Computed values

rhombohedral Al₂PAs [R3m]
functional: r²SCAN
computed band gap E_g: 1.71 eV

alpha-quartz GeO₂ [P3₁21]
functional: HSE06@PBE
computed band gap E_g: 5.46 eV
measured: band gap 6.6 eV (hexagonal, quartz type)

trigonal K₂PtF₆ [P3̄m1]
functional: r²SCAN
computed band gap E_g: 2.98 eV

hexagonal PbTe [P6₃/mmc], (010)-oriented surface, 15.5 Å thick film
functional: HSE
computed band gap E_g: 0.83 eV
measured: bulk PbTe (phase not stated): band gap 0.29 eV (298 K, direct, at L, optical absorption)

2H-AlN, (101̄0)-oriented surface, 13.6 Å thick film
functional: HSE06@PBE
computed band gap E_g: 4.02 eV
measured: bulk AlN (2H, P63mc): band gap 6.2 eV (direct)

ZrSn3Se8 [P-3m1], sheet, 2 layers
functional: HSE
computed band gap E_g: 0.87 eV

monoclinic Cd₅STe₄ [Cm]
functional: GGA-PBEsol
computed band gap E_g: 0.27 eV

m-ZrO₂
functional: GGA-PBE
computed band gap E_g: 3.66 eV
measured: band gap 5.5 eV

YScTa2O8 [P2]
functional: GGA-PBE
computed band gap E_g: 4.20 eV

B3AlP2As2 [Cm], (010) surface, 6.8 Å film
functional: HSE06+D3(BJ)
computed band gap E_g: 1.05 eV

trigonal Mg₂SnS₃ [P3̄m1]
functional: r2SCAN+D3(BJ)
computed band gap E_g: 1.19 eV

trigonal Sc₂InAl₃N₆ [P3m1]
functional: DFT-LDA
computed band gap E_g: 1.62 eV